formula	symmetry	case	functional	remark	result	lab value
ScFeSiSe	C2/m	2/2 superlattice	BEEF-vdW	-	density of states within about 0.4 eV of the Fermi level 0.518 states/eV per atom; spin polarisation near the Fermi level -49.67 %; largest spin moment on one atom 2.730 μB	-
Ti2In	Cmcm	-	LAK	doubtful: it includes the strain energy of another functional's geometry	formation energy -0.12 eV per atom	-
InBAl4P2Sb4	Pmm2	1/1 superlattice	hybrid DFT (HSE06)	doubtful: the gap is so narrow that the bands may be inverted	electron effective mass 0.18 electron masses	-
Ru3Ir	P6_3/mmc	-	DFT (r2SCAN)	-	lattice constant a 5.434 Å; lattice constant c 4.294 Å; density 14.98 g/cm³; mean distance to the nearest neighbour 2.656 Å; mean distance from Ru to its 12 nearest neighbours 2.687 Å	-
Y2Pt2NiPdIn2	P3m1	1 + 1 superlattice	TPSS	doubtful: it includes the strain energy of another functional's geometry	formation energy -0.77 eV per atom	-
HfSnS4	C2/m	-	r²SCAN+D3(BJ)	-	formation energy -1.18 eV per atom	-
Ba8PbGeP2	P4/mmm	1/1 superlattice	PET-OMat-S (machine-learned potential)	-	shear modulus (Hill average) 7.29 GPa; Young's modulus (Hill average) 19.73 GPa; elastic constant C11 31.47 GPa; elastic constant C12 24.50 GPa; elastic constant C13 10.80 GPa; elastic constant C33 47.23 GPa	-
KNaYb2Se4	P-6m2	1 + 1 superlattice	DFT (r2SCAN)	-	volume 26.5 Å³ per atom	-
GdZn2SiGe	P4/mmm	1/1 superlattice	DFT (r2SCAN)	-	magnetic moment 1.44 μB per atom	-
full-Heusler Fe2TiGe	Fm-3m	-	DFT (r2SCAN)	-	volume 11.8 Å³ per atom	-
LaYZn2As2O2	P4mm	1/1 superlattice	TASK	-	onset of strong absorption (10 per μm) 3.267 eV; reflectance at 589 nm 25.03 %; refractive index at 589 nm 3.002; extinction coefficient at 589 nm 0.024; refractive index at 193 nm 1.446; extinction coefficient at 193 nm 2.139	-
NiSi2	Fm-3m	-	SevenNet-0 (machine-learned potential)	-	volume 13.4 Å³ per atom	volume = 13.17 Å³/atom (diffraction)